Li2CdSiO4 [C2221], +0.5% uniaxial strain along [001]; HSE06@PBE; computed minimum direct band gap: 4.439 eV
HfTiO4 [Pmmm], +1.5% uniaxial strain along [010], other dimensions held; DFT-r2SCAN; computed minimum direct band gap: 2.264 eV
cubic spinel In2CdO4; HSE06@PBE; computed minimum direct band gap: 2.503 eV
rhombohedral InY2ScO6 [No. 146]; DFT-PBEsol; computed minimum direct band gap: 3.943 eV
tetragonal SMoO6 [No. 90]; DFT-HSE06; computed minimum direct band gap: 1.130 eV
trigonal AlInN2 [No. 156], biaxially strained by -2% in the (0001) plane; DFT (LDA); computed minimum direct band gap: 0.979 eV; vs observed: Al0.5In0.5N (alloy, wurtzite, P63mc): optical gap 2.56 eV (film, sputtered on sapphire, degenerate n-type 10^20-10^21 cm-3, Burstein-Moss shifted)
BaSrZrTiO6 [Pmmm]; HSE03; computed minimum direct band gap: 3.680 eV
triclinic Zr2N2O [No. 1], -4.5% strain along the [001] axis, no transverse cell relaxation; DFT (LDA); computed minimum direct band gap: 1.787 eV
trigonal SnTeSeO8 [No. 156], using the SnMoTeO8 cell parameters; HSE06@PBE; computed minimum direct band gap: 2.294 eV
monoclinic InBAlN3 [No. 4], uniaxial [010] strain of -2.4%; DFT-PBEsol; computed minimum direct band gap: 2.499 eV
rock-salt YN; WC (remark: doubtful: the gap is so narrow that the bands may be crossed or inverted); computed minimum direct band gap: 0.460 eV; vs observed: smallest direct gap 1.45 eV (powder, optical absorption edge)
monoclinic HfY2GeO7 [No. 8]; r2SCANh; computed minimum direct band gap: 3.774 eV
monoclinic AlIn3N4 [No. 12]; HSE06@PBE; computed minimum direct band gap: 1.621 eV
monoclinic Ga4B3P7 [No. 8]; DFT-HSE06; computed minimum direct band gap: 1.465 eV
ScInAlN3 [P-3m1]; DFT-PBE; computed minimum direct band gap: 1.441 eV
Bi2InGaO6 [P-6m2], at 3 GPa; WC; computed minimum direct band gap: 1.873 eV
tetragonal SnCaO2 [No. 99]; HSE06@PBE; computed minimum direct band gap: 2.410 eV
trigonal ZrHf3S4Se4 [No. 156]; HSE06@PBE; computed minimum direct band gap: 1.440 eV
rhombohedral Al4P3As [No. 160], +6.75% [1-100]/[0001] shear strain; GW (G₀W₀@PBEsol); computed minimum direct band gap: 2.601 eV
AlInO3 [R-3c]; DFT-HSE06; computed minimum direct band gap: 3.774 eV
monoclinic SnSiO4 [No. 4], +3.6% strain along the [100] axis, no transverse cell relaxation; HSE06@PBE; computed minimum direct band gap: 4.444 eV
tetragonal ZnCdS2 [No. 115]; mBJ; computed minimum direct band gap: 3.128 eV
tetragonal Zr2CaBaO6 [No. 123]; DFT-PBEsol; computed minimum direct band gap: 3.471 eV
orthorhombic PbCsClI2 [No. 47]; DFT-PBEsol; computed minimum direct band gap: 2.246 eV